{"compound": "cristobalite-type BPO4", "space_group": "I-4", "system": "-1.5% uniaxial strain along [110], other dimensions held", "method": "MACE-MPA-0 (machine-learned potential)", "energy relative to the unstrained cell [meV/atom]": 0.846, "uniaxial stress, positive in tension [GPa]": -1.611}
{"compound": "wurtzite CuI", "space_group": "P63mc, #186", "method": "GGA-PBE", "computed band gap [eV]": 1.14, "measured": "CuI (F-43m): band gap 2.95 eV (298 K)"}
{"compound": "monoclinic Na4FeO3", "space_group": "Cc, #9", "method": "PBE+U", "volume [Å³/atom]": 15.5, "measured": "volume 14.99 Å³/atom (diffraction)"}
{"compound": "trigonal Cd3Mg3SSe5", "space_group": "P3m1, #156", "method": "GGA-PBEsol", "remark": "doubtful: it includes the strain energy of another functional's geometry", "energy of formation [eV/atom]": -0.89}
{"compound": "trigonal In2Ga4Sb3As3", "space_group": "P3m1, #156", "method": "GGA-PBE", "density [g/cm³]": 5.265, "mean distance to the nearest neighbour [Å]": 2.613, "lattice constant a [Å]": 4.325, "lattice constant c [Å]": 21.39, "mean distance from the Sb site to its 4 nearest neighbours [Å]": 2.691}
{"compound": "rhombohedral TiSiC2", "space_group": "R3m, #160", "system": "+2% uniaxial strain along [0001], other dimensions held", "method": "GGA-PBE", "energy relative to the unstrained cell [meV/atom]": 5.084, "uniaxial stress, positive in tension [GPa]": 6.880}
{"compound": "Fe2Si2O7", "space_group": "C2/c", "method": "r²SCAN", "largest spin moment on one atom [μB]": 4.130}
{"compound": "TaNb2WO8", "space_group": "P-1", "system": "-3% uniaxial strain along [010]", "method": "r²SCAN", "volume [Å³/atom]": 11.4}
{"compound": "rhombohedral NaNbO3", "space_group": "R3m, #160", "method": "GGA-PBEsol", "volume [Å³/atom]": 12.3, "measured": "NaNbO3 (Pbcm): volume 11.92 Å³/atom (diffraction)"}
{"compound": "HfN", "space_group": "P63/mmc", "method": "r²SCAN", "density of states within about 0.2 eV of the Fermi level [states/eV per atom]": 0.243}
{"compound": "monoclinic Pb4SSe2Te", "space_group": "Pm, #6", "method": "PET-OMat-S (machine-learned potential)", "remark": "doubtful: it relaxed to a cell whose proportions differ from the given one's by over 8%; without LO-TO splitting", "top optical phonon [cm-1]": 181}
{"compound": "SrCaHf2O6", "space_group": "P4/mmm", "system": "at 12 GPa", "method": "GGA-PBE", "volume [Å³/atom]": 13.1}
{"compound": "trigonal InAlPAs", "space_group": "P3m1, #156", "method": "GW (G0W0 from PBE)", "computed smallest direct gap [eV]": 1.944}
{"compound": "hexagonal YAgSi", "space_group": "P-62m, #189", "method": "PET-MAD-S 1.6 (machine-learned potential)", "bulk modulus [GPa]": 84}
{"compound": "monoclinic LiYO2", "space_group": "P21/c, #14", "system": "-3.6% uniaxial strain along [010], other dimensions held", "method": "GGA-PBEsol", "mean electron mass [m_e]": 0.49}
{"compound": "In2TeSe", "space_group": "R3m", "method": "PET-MAD-S 1.6+D3(BJ) (machine-learned potential)", "shear modulus (Hill average) [GPa]": 14.37, "Young's modulus (Hill average) [GPa]": 36.57, "elastic constant C11 [GPa]": 61.85, "elastic constant C12 [GPa]": 19.97, "elastic constant C13 [GPa]": 12.55, "elastic constant C33 [GPa]": 37.20}
{"compound": "HgAl2Te4", "space_group": "I-4", "system": "at 2 GPa", "method": "GGA-PBEsol", "lattice constant a [Å]": 5.995, "lattice constant c [Å]": 11.63, "density [g/cm³]": 6.080, "mean distance to the nearest neighbour [Å]": 2.635, "measured": "HgAl2Te4 (defect chalcopyrite, I-4) at ambient pressure: a = 6.004, c = 12.11 Å (298 K, structure assignment marked uncertain), density 5.81 g/cm³ (structure assignment marked uncertain)"}
{"compound": "tetragonal Ca3LaSi8", "space_group": "P-4m2, #115", "method": "r²SCAN", "density of states within about 0.4 eV of the Fermi level [states/eV per atom]": 0.280}
{"compound": "Cd3BeS2Se2", "space_group": "P3m1", "method": "PBEsol+U", "mean electron mass [m_e]": 0.13}
{"compound": "tetragonal Pb2CoHgO4", "space_group": "P4/mmm, #123", "method": "WC", "remark": "doubtful: it includes the strain energy of another functional's geometry", "energy of formation [eV/atom]": -0.86}
{"compound": "SnSiO4", "space_group": "I41md", "system": "+2.4% biaxial strain in the (001) plane", "method": "r2SCAN+rVV10", "computed smallest direct gap [eV]": 3.059}
{"compound": "tetragonal Sr2MnCoO6", "space_group": "P4/mmm, #123", "system": "-2.4% biaxial strain in the (100) plane", "method": "AM05", "net moment [μB/atom]": 0.47}
{"compound": "orthorhombic Ag2InGaTe4", "space_group": "Ama2, #40", "system": "+2% biaxial strain in the (001) plane, other dimensions held", "method": "GGA-PBE", "mean distance to the nearest neighbour [Å]": 2.757, "shortest distance from Te to its first shell of neighbours [Å]": 2.715, "longest distance from Te to its first shell of neighbours [Å]": 3.037}
{"compound": "hexagonal MoAs", "space_group": "P63/mmc, #194", "system": "on the lattice of MoP", "method": "GGA-PBEsol", "density of states within about 0.2 eV of the Fermi level [states/eV per atom]": 0.408}